Computed values

## Mo2Se3Te (space group P3m1), -2.25% biaxial strain in the (0001) plane
MACE-MPA-0+D3(BJ) (machine-learned potential) results
atomic volume: 20.7 A^3/atom

## ordered Ge0.5SiSn0.5C (space group P3m1)
PET-OMat-S (machine-learned potential) results
remark: doubtful: it includes the strain energy of another functional's geometry
formation energy from the elements: 0.09 eV per atom

## Mo2Co (space group Fm-3m), at a pressure of 4 GPa
GGA-PBEsol results
electronic density of states near the Fermi level (within about 0.2 eV): 1.261 states/eV per atom

## Ti2RuFe (space group P4/mmm)
MACE-MPA-0 (machine-learned potential) results
formation energy from the elements: -0.58 eV per atom

## octalithium stannate (space group P63cm)
PBE0@PBE results
calculated minimum direct energy gap: 5.025 eV

## HfSiO4 (space group Pmmm), at 5 GPa
r²SCAN results
atomic volume: 10.1 A^3/atom
lab value: HfSiO4 (I41/amd) at ambient pressure: volume = 10.73 Å³/atom (diffraction)

## W3NbS4Te4 (space group P3m1)
r2SCAN+D3(BJ) results
remark: doubtful
electronic density of states near the Fermi level (within about 0.4 eV): 0.233 states/eV per atom

## HfSSe (space group R3m)
GW (G0W0 from PBE) results
calculated band gap: 0.79 eV

## ordered In0.5Ga0.25Al0.25Sb0.25As0.75 (space group Cm), uniaxially strained by -3% along [100]
GGA-PBEsol results
a: 13.66 angstrom
unit-cell parameter b: 4.255 angstrom
c: 7.395 angstrom
density ρ: 5.268 g/cm3
mean nearest-neighbor separation: 2.531 angstrom
minimum first-shell coordination distance d_min of Al: 2.433 angstrom

## ordered InGa0.5Al0.5O3 (space group R3), uniaxially strained by +2.4% along [1-100]
MACE-MPA-0 (machine-learned potential) results
atomic volume: 11.1 A^3/atom

## NaBrF (space group I4/mmm)
SevenNet-l3i5 (machine-learned potential) results
remark: doubtful: the cell is unstable against strain in DFT
elastic tensor component C11: 50.93 GPa
elastic tensor component C12: 5.14 GPa
elastic tensor component C13: 12.43 GPa
elastic tensor component C33: 69.13 GPa
elastic tensor component C44: -2.04 GPa

## cubic barium metastannate, -1% equibiaxial strain in (111)
GGA-PBEsol results
strain-induced change in total energy: 2.962 meV atom⁻¹
direction-averaged in-plane stress σip (positive for tension): -3.266 GPa

## VCo2PdSi2 (space group P21/m), on the lattice of VCo2NiSi2
LDA results
electronic density of states near the Fermi level (within about 0.4 eV): 0.815 states/eV per atom

## CdTeMoO6 (space group P-421m), +2.4% equibiaxial strain in (001)
HSE06@PBE results
calculated minimum direct energy gap: 4.678 eV
lab value: unstrained CdTeMoO6 (tetragonal, P-421m): band gap = 3.59 eV

## ScCu2 (space group I4/mmm)
GGA-PBEsol results
electronic density of states near the Fermi level (within about 0.2 eV): 0.390 states/eV per atom
mean carrier speed at the Fermi energy: 5.000 10⁵ m/s
melting temperature: 1102 K
lab value: melting point = 1263 K

## ordered Mg0.5Zn0.5Si2O5 (space group Amm2)
GGA-PBE results
bulk modulus K: 172 GPa

## Hf3CN2 (space group P21/m), +2% equibiaxial strain in (001)
SCAN results
electronic density of states near the Fermi level (within about 0.4 eV): 0.248 states/eV per atom

## rock-salt scandium(III) nitride (space group Fm-3m), -1.5% equibiaxial strain in (001)
GGA-PBE results
strain-induced change in total energy: 7.439 meV atom⁻¹
direction-averaged in-plane stress σip (positive for tension): -7.123 GPa

## TaCu (space group R-3m)
vdW-DF2 results
electronic density of states near the Fermi level (within about 0.2 eV): 0.810 states/eV per atom
mean carrier speed at the Fermi energy: 5.188 10⁵ m/s
structural energy difference relative to the P63/mmc form: -355.1 meV atom⁻¹

## o-Ni4B3, -3% equibiaxial strain in (001)
PET-MAD-S 1.6 (machine-learned potential) results
strain-induced change in total energy: 17.23 meV atom⁻¹
direction-averaged in-plane stress σip (positive for tension): -11.69 GPa

## wurtzite zinc monosulfide (space group P63mc)
GGA-PBEsol results
GH: 33.87 GPa
Young's modulus E in the Hill approximation: 89.02 GPa
elastic tensor component C11: 128.2 GPa
elastic tensor component C12: 61.93 GPa
elastic tensor component C13: 47.08 GPa
lab value: shear modulus = 33.3 GPa (single crystal), Young's modulus = 87.3 GPa (single crystal), C11 = 122 GPa (single crystal, ultrasonic), C12 = 60 GPa (single crystal, ultrasonic), C13 = 50.9 GPa

## ordered NaAlSi0.5Ge0.5 (space group P4mm)
LDA results
calculated band gap: 0.00 eV

## Al2Cu (space group P-3m1)
PET-OMAD-S (machine-learned potential) results
lowest optical phonon frequency at Γ (imaginary shown as negative): -49.83 cm⁻¹

## AuGaSe2 (space group P3m1)
MACE-MPA-0 (machine-learned potential) results
remark: without LO-TO splitting
highest optical phonon frequency at Γ: 229 cm⁻¹